Simulation summary

tetragonal Hf2NbCN2(100) surface [I4mm], 9.5 Å thick film; hybrid DFT (HSE06); calculated band gap: 0.00 eV
orthorhombic FeCo5Ni12 [Cmmm]; MEAM (force field) (remark: without LO-TO splitting); highest zone-center phonon frequency: 318 cm-1
orthorhombic Zr3PAs [Cmcm]; DFT (r2SCAN); volume: 20.3 Å³/atom
orthorhombic nickel molybdate(110) surface [Cmcm], 14.1 Å thick film; DFT (PBEsol); surface energy: 2.14 J/m2
monoclinic V4Mo5(110) surface [C2/m], 3.7 Å thick film; hybrid DFT (HSE06); density of states within about 0.2 eV of the Fermi level: 0.704 states/eV per atom
tetragonal CaPd4In2 [P4_2/mnm]; DFT (PBEsol); formation energy: -0.52 eV/atom
Ti2W2C3 [C2/m], (001) surface, 10.3 Å film; SCAN+rVV10 (remark: doubtful: it includes the strain energy of another functional's geometry); surface energy: 3.04 J/m2
A-site-ordered perovskite AgCu3V4O12, neutral vacancy on the oxygen sublattice, 40-atom simulation cell; r²SCAN+D3(BJ) (remark: doubtful: the cells may be in different spin or electronic states, so their differences needn't come from the stated change); density of states within about 0.4 eV of the Fermi level: 0.282 states/eV per atom
Co2Ni [I41/amd], (001) surface, 15.5 Å film; DFT (PBEsol); surface energy: 2.82 J/m2
tetragonal Hf2Ge [I4/mcm], lanthanum-for-hafnium substitution, sublattice concentration 1/16; HSE12s; density of states within about 0.4 eV of the Fermi level: 0.379 states/eV per atom
monoclinic lanthanum vanadate, sulfur-for-oxygen substitution (site 2 of 4), sublattice concentration 1/16; DFT (r2SCAN); calculated widest gap near the Fermi level: 3.055 eV; calculated gap between filled and empty levels: 3.055 eV; vs experimental value: LaVO4 (P21/c): optical gap = 3.4 eV (roughly, from a Tauc plot that assumes an indirect gap, at room temperature, by diffuse reflectance, on a polycrystal)
HgZn5Se3Te3 [Cm], Cl substituting for Te (site 2 of 3), 1 in 9; hybrid DFT (HSE06) (remark: doubtful); substitution energy: 0.69 eV
Sc4SnSe3 [Cmmm]; HISS; density of states within about 0.4 eV of the Fermi level: 0.334 states/eV per atom
AuCu3-type USn3(111) surface, 7.9 Å thick film; DFT-LDA (remark: not the ground state; doubtful); net magnetic moment: 0.60 μB/atom
tetragonal MnNi3 [I4/mmm], neutral antisite manganese on the nickel sublattice (site 2 of 2), supercell size: 32 atoms, chemical potential limit: Mn-rich; PET-OMat-S (machine-learned potential) (remark: not the ground state); formation energy: 0.26 eV
ScCuSe2 [P2/m], Te substituting for Se (next to 2 Cu and 3 Sc), 1 in 16; hybrid DFT (HSE06) (remark: doubtful: it includes the strain energy of another functional's geometry); substitution energy: 0.87 eV
TlMnAsI6 [P312], (11-20) surface, 14.6 Å film; DFT (r2SCAN); largest spin moment on one atom: 4.419 μB
tetragonal CaLa2Pd2(101) surface [P4/mbm], 12.7 Å thick film; r²SCAN+SOC (remark: doubtful: it includes the strain energy of another functional's geometry); surface energy: 0.98 J/m2
tetragonal GdCu2Ge2 [I4/mmm]; PET-OMat-S (machine-learned potential) (remark: without LO-TO splitting); highest zone-center phonon frequency: 251 cm-1
tetragonal La2RuPt3As4 [P-4m2], neutral vacancy on the platinum sublattice (5-fold site), 30-atom simulation cell; r²SCAN+D3(BJ); density of states within about 0.4 eV of the Fermi level: 0.520 states/eV per atom
MoSi2-type Au2Al(101) surface, 6.2 Å thick film; DFT (r2SCAN); mean distance to the nearest neighbour: 2.532 Å; distance between the film's outermost nuclei: 5.160 Å; shortest distance between two atoms: 2.502 Å
tetragonal RuAsO4 [I4_1md], neutral vacancy on the ruthenium sublattice, 24-atom simulation cell; DFT (PBEsol); density of states within about 0.4 eV of the Fermi level: 0.376 states/eV per atom
trigonal Pt4Ag2Se3S3 [P3m1]; DFT (PBEsol); shear modulus (Hill average): 24.02 GPa; Young's modulus (Hill average): 64.94 GPa; highest zone-centre vibration of the computed cell: 338.9 cm⁻¹; energy of mixing from Pt2AgSe3 and Pt2AgS3 in the P-3m1 structure: 7.380 meV/atom; Poisson's ratio (Hill average): 0.352; longitudinal speed of sound in a polycrystal: 3.288 km/s
orthorhombic SrAg2Al2 [Cmme], tin-for-aluminum substitution (4-fold site), sublattice concentration 1/12; optB88-vdW; density of states within about 0.4 eV of the Fermi level: 0.472 states/eV per atom